BaSrNCl (No. 160), (11-20) facet, film thickness 15.7 Å / HSE06 / computed VBM–CBM gap: 1.7 eV
CsIO3 (Pmn21) / HSE12s / computed VBM–CBM gap: 4.6 eV; vs measured: CsIO3 (R3m): band gap = 4.2 eV (powder)